Computed values

When a Hf2AgN3(11-20) slab [R-3m] (4.9 Å thick layer) is calculated with GGA-PBEsol, the ionization energy is 4.0 eV.
When a sheet of Bi2Sb2Te5Se is calculated with GGA-PBE (remark: doubtful), the ionization energy is 5.4 eV.
We ran HSE on a Pb2SSe(110) slab [P4mm] (9.2 Å thick layer) and found that its ionization energy is 4.7 eV.
We ran GGA-PBEsol on a CrLiPBr(11-20) slab [P3m1] (7.0 Å thick layer) and found that its ionization energy is 4.6 eV.
We ran RPBE on a sheet of Mo2S3Te and found that its ionization energy is 5.2 eV.
When a sheet of WMoSe4 [Pmma] (2 layers) is calculated with optB88-vdW, the ionization energy is 5.2 eV.
When a zinc-blende GaP(110) slab (17.5 Å thick layer) is calculated with revPBE, the ionization energy is 5.3 eV. As measured, it has an ionisation energy of 5.98 eV (single crystal, (110) face, 1x1 surface).
We ran GGA-PBE on a GeSiO4(010) slab [Cmmm] (6.2 Å thick layer) and found that its ionization energy is 8.0 eV.
We ran GGA-PBEsol on a sheet of Sn3HfSe8 and found that its ionization energy is 6.0 eV.
When a diamond cubic Si(111) slab [Fd-3m] (12.6 Å layer with hydrogen surface passivation) is calculated with LDA, the ionization energy is 4.9 eV.
We ran GGA-PBEsol on a rock-salt KF(001) slab (15.9 Å thick layer) and found that its ionization energy is 6.1 eV. In the lab, KF (Fm-3m) shows an ionisation energy of 10.44 eV (photoelectric threshold).
When a sheet of β-GaTe (1 layer thick) is calculated with r2SCAN+D3(BJ), the ionization energy is 5.5 eV. In the lab, GaTe (C2/m) shows an ionisation energy of 4.95 eV.
We ran GGA-PBE on the (010) surface of monoclinic Cu2GeS3 [Cc] (17.0 Å film) and found that its ionization energy is 5.0 eV.
When a ZrHfO4(100) slab [Cmmm] (6.8 Å thick layer) is calculated with GGA-PBEsol, the ionization energy is 7.4 eV.
We ran GGA-PBE on a (110) film of BSb (~8 Å thick, outermost Sb replaced by N) and found that its ionization energy is 5.4 eV.
We ran PBE+D3(BJ) on a sheet of Sn4Se5S3 [Cm] (N = 2 layers) (remark: doubtful) and found that its ionization energy is 6.1 eV.
We ran MS2 on a Ga4PAs3(010) slab [Cm] (4.0 Å thick layer) and found that its ionization energy is 5.5 eV.
We ran r2SCAN+rVV10 on a sheet of SnO [Pmn21] (3 layers) and found that its ionization energy is 5.3 eV. When SnO (P4/nmm) is measured, the ionisation energy is 4.65 eV (film, p-type, measured in air, photoelectron spectroscopy in air).
We ran GGA-PBE on a ZnMgO2(11-20) slab [P3m1] (8.2 Å thick layer) and found that its ionization energy is 5.7 eV.
We ran GGA-PBE on a Pb2TeS(11-20) slab [R-3m] (4.4 Å thick layer) and found that its ionization energy is 4.9 eV.
When a w-BN(11-20) slab (6.4 Å thick layer) is calculated with HSE03, the ionization energy is 7.2 eV.
When a (110) film of KCl (about 11 Å thick, with Rb for the outermost K) is calculated with revPBE, the ionization energy is 5.0 eV.
When a Ge2Si3C3Sn2(11-20) slab [R3m] (3.6 Å thick layer) is calculated with r²SCAN, the ionization energy is 5.0 eV.
When the (001) surface of AlN [Fm-3m] (6.1 Å film) is calculated with LDA, the ionization energy is 5.2 eV. When AlN (P63mc) is measured, the ionisation energy is 9.5 eV (air-exposed epitaxial film, unchanged after sputter and anneal, synchrotron ARUPS).
When a sheet of Ge2SSe [P21/m] (1 layer thick) is calculated with PBE0@PBE, the ionization energy is 5.1 eV. Experimentally, Ge2SSe (alloy, Pnma) has an ionisation energy of 5.6 eV (XPS).
When a CdCsBr3(10-10) slab [P63/mmc] (6.8 Å thick layer) is calculated with TPSS, the ionization energy is 5.9 eV.
We ran r²SCAN on an OsSe2(010) slab [Pnnm] (14.9 Å thick layer) and found that its ionization energy is 5.1 eV.
We ran PBE+D3 on a sheet of Ga2TeSe [P-3m1] (N = 3 layers) (remark: doubtful) and found that its ionization energy is 5.2 eV.
When a Cd2SSe(11-20) slab [R3m] (4.2 Å thick layer) is calculated with PBE+D3(BJ), the ionization energy is 5.8 eV.
We ran AM05 on the (0001) surface of alpha-Ga2O3 [R-3c] (4.5 Å film) and found that its ionization energy is 6.1 eV.
We ran GGA-PBEsol on a Ge-IV(110) slab (7.4 Å layer with hydrogen surface passivation) and found that its ionization energy is 4.4 eV.
We ran RPBE on a B1 LiH(001) slab (22.1 Å thick layer) and found that its ionization energy is 4.1 eV.